First-principles data

AlV2C MAX phase, under biaxial strain of -2.4% in the (11-20) plane / r2SCAN meta-GGA / lattice constant a 2.846 Å / lattice parameter c 12.80 Å / crystallographic density Dx 5.109 g/cm³ / mean nearest-neighbor separation 2.153 Å / minimum first-shell distance around V 1.983 Å / largest V–ligand distance in the first coordination shell 2.011 Å [experimental value: unstrained AlV2C (211 MAX phase, P63/mmc): density 4.8 g/cm³; unstrained AlV2C (P63/mmc): a = 2.918 Å (powder, X-ray diffraction)]
tetragonal W7Ta (P4/mmm), under biaxial strain of +1% in the (100) plane / N12 / computed bandgap 0.00 eV
tetragonal Pt2Fe5Mn (I4/mmm) / WC / N(E) within ~0.2 eV of EF 1.300 states/eV per atom / spin polarization near the Fermi level -21.73 % / maximum atom-resolved spin moment 2.687 μB
cubic CuSr (Pm-3m) / PET-OMAD-S (machine-learned potential) / K0 32 GPa
CHN (I4mm) / RPA@r2SCAN / E_form 0.29 eV atom⁻¹
orthorhombic Mg2AsN3 (Cmc2_1) / LAK / optical absorption threshold at 10 per micron 5.011 eV / reflectance at 589 nm 12.54 % / refractive index n (λ = 589 nm) 2.096 / imaginary refractive index (589 nm) 0.000 / refractive index n (λ = 193 nm) 2.519 / imaginary refractive index (193 nm) 0.778
In2AlGa2P4As (Cm), +2.4% uniaxial strain along [100] / r2SCAN meta-GGA / average volume per atom 23.1 A^3/atom
rhombohedral CoTa (R-3m) / HSE06 hybrid DFT (remark: doubtful: the cell is unstable against strain in DFT) / K0 162 GPa
RbAuF6 (R-3) / SevenNet-0 (machine-learned potential) / E_form -1.49 eV atom⁻¹
monoclinic ZnCu2GeSTe3 (Cm), under biaxial strain of -1.2% in the (001) plane / DFT (PBEsol) / average volume per atom 24.1 A^3/atom
rhombohedral BiAg3Rb2KSb (R3m) / HSE06 hybrid DFT / computed bandgap 1.75 eV
cubic SnCuAg2 (Fm-3m), at 4 GPa / HSE06 hybrid DFT / computed bandgap 0.00 eV
tetragonal NiV8 (I4/mmm) / HSE06 hybrid DFT (remark: doubtful: it includes the strain energy of another functional's geometry) / E_form -0.07 eV atom⁻¹
C2H3P (Cmc21) / rVV10 / hole conductivity effective mass (directional harmonic mean) 2.227 m₀
trigonal MoSi7C8 (P3m1) / GFN1-xTB (tight binding) / N(E) within ~0.4 eV of EF 0.192 states/eV per atom
C18H10Cl2O2Se2 (P-1) / SCAN+rVV10 / computed smallest direct gap 1.319 eV
tetragonal In4Pt3IrSr2 (P-4m2) / r2SCAN+D3(BJ)+SOC / N(E) within ~0.2 eV of EF 0.450 states/eV per atom
monoclinic BiAs2InSe2Te4 (Pm), under biaxial strain of +3% in the (001) plane, other dimensions fixed / HSE06 hybrid DFT / computed bandgap 0.61 eV
orthorhombic Sn2Al2AgLiSe8 (Imm2), +0.5% uniaxial deformation along [001] / r2SCAN+rVV10 / average volume per atom 23.4 A^3/atom
trigonal IrMo2O6 (P-3m1) / PBEsol+DMFT (remark: not the ground state) / maximum PM-phase persistent d-shell moment 1.850 μB / max. instantaneous d moment 2.184 μB
rhombohedral Sc4SSe3Te2 (R3m) / vdW-DF-cx (remark: doubtful: it includes the strain energy of another functional's geometry) / E_form -1.65 eV atom⁻¹
orthorhombic ZnCd2SSe2 (Cmc2_1) / vdW-DF-cx / average electron effective mass 0.10 m₀
hexagonal CoPu2 (P-62m) / CHGNet 0.3.0 (machine-learned potential) / average volume per atom 21.0 A^3/atom
orthorhombic Ni6CoFe (Cmcm) / r2SCAN meta-GGA / N(E) within ~0.4 eV of EF 0.856 states/eV per atom / spin polarization near the Fermi level -69.04 % / maximum atom-resolved spin moment 3.190 μB